Calculated properties

Within LDA, TaNbN2 in P2/m is found to have a shortest distance from Nb to its first shell of neighbours of 2.181 Å and a longest distance from Nb to its first shell of neighbours of 2.226 Å.

rock-salt ScN was studied in r²SCAN (remark: without LO-TO splitting), where its highest zone-center phonon frequency equals 306 cm⁻¹. As measured, ScN (Fm-3m) has a highest zone-centre phonon of 340.7 cm⁻¹ (film, spectroscopic ellipsometry).

An isolated sheet of Ge2 S2 Se1 Te1 was studied in MS2 (remark: doubtful), where its work function equals 5.34 eV.

Ni2 Pd1 in C2/c was studied in PBE, where its density of states within about 0.2 eV of the Fermi level equals 1.577 states/eV per atom, its spin polarisation near the Fermi level equals -79.44 % and its largest spin moment on one atom equals 0.751 μB.

Within PBE+D3(BJ), Se3 Zr1 in P2₁/m (+2% uniaxial strain along [010]) (remark: doubtful: the gap is so narrow that the bands may be crossed or inverted) is found to have a calculated band gap of 0.08 eV. Measurements on unstrained Se3 Zr1 (Se3 Zr1 type, P21/m) find an optical gap of 1.25 eV.

As3 Ga2 In4 P3 in Cm (-1.5% biaxial strain in the (001) plane) was studied in HSE06@PBE, where its calculated smallest direct gap equals 1.017 eV.

Within HSEsol, Hg1 Mn2 Te3 in I-4m2 (no spin) is found to have a calculated band gap of 0.00 eV.

Ga2 Se1 Te1 in P-6m2 was studied in PET-MAD-S 1.6+D3(BJ) (machine-learned potential), where its volume equals 27.2 Å³ per atom.

Within AM05, GaInAlN3 in P3m1 is found to have a volume of 10.1 Å³ per atom.

ZrMn6Sn6 in P6/mmm was studied in PBEsol, where its volume equals 16.7 Å³ per atom.

Al1 Ga5 P6 in R3 was studied in PBE, where its volume equals 20.9 Å³ per atom.

Co1 Mn2 O3 in Immm (-2.4% biaxial strain in the (001) plane, other dimensions held) was studied in rigid-ion Morse (force field), where its energy relative to the unstrained cell equals 13.19 meV/atom and its mean in-plane stress, positive in tension equals -8.916 GPa.

Ba1 Ca1 Mg2 Zn2 in Amm2 (+1% biaxial strain in the (100) plane) was studied in PBE, where its volume equals 26.9 Å³ per atom.

Within GFN1-xTB (tight binding), Al3 As4 In1 in P-43m (+0.5% uniaxial strain along [110]) is found to have a volume of 22.6 Å³ per atom.

B7 In1 N8 in Cm was studied in PBE+D3(BJ), where its mean distance from the In site to its 3 nearest neighbours equals 2.150 Å.

Within PET-OMat-S (machine-learned potential), Fe3 Mn1 Pt2 in P4/mmm is found to have a formation energy of -0.11 eV per atom.

Hf2 O8 Ti1 Zr1 in P-42m (-1.6% uniaxial strain along [100]) was studied in PBE, where its energy relative to the unstrained cell equals 2.862 meV/atom and its uniaxial stress, positive in tension equals -5.102 GPa.

Within SevenNet-l3i5 (machine-learned potential), Ba1 O3 Ti1 in Pm-3m (on the lattice of PbTiO3) (remark: without LO-TO splitting) is found to have a highest zone-center phonon frequency of 488 cm⁻¹. In the lab, unstrained Ba1 O3 Ti1 (tetragonal perovskite, P4mm) shows a highest zone-centre phonon of 520 cm⁻¹ (powder, 300 K, Raman spectroscopy).

Nb1 O5 Ta1 in P1 (P1 order with 33% unlike pairs) was studied in SevenNet-l3i5 (machine-learned potential) (remark: doubtful: the cells may differ in a second way, such as a distortion that only some of them made, so their differences needn't come from the stated change), where its energy relative to the Pm order equals -6.137 meV/atom.

As3 Ga2 In1 in R3 was studied in revTPSS (remark: doubtful: it includes the strain energy of another functional's geometry), where its formation energy equals -0.24 eV per atom.

Bi1 Cu1 F4 in Cmmm was studied in PBEsol, where its lowest optical phonon at the zone centre (negative if imaginary) equals -82.53 cm⁻¹.

As1 Mg2 Rb1 Se1 in I-4m2 was studied in HSE06, where its calculated smallest direct gap equals 1.421 eV.

S1 Se1 Zn2 in P-4m2 (-1% biaxial strain in the (001) plane) was studied in Stillinger-Weber (force field), where its energy relative to the unstrained cell equals 1.372 meV/atom and its mean in-plane stress, positive in tension equals -1.028 GPa.

Ag2NiP2O7 in C2/c was studied in PBE+U, where its largest spin moment on one atom equals 1.810 μB.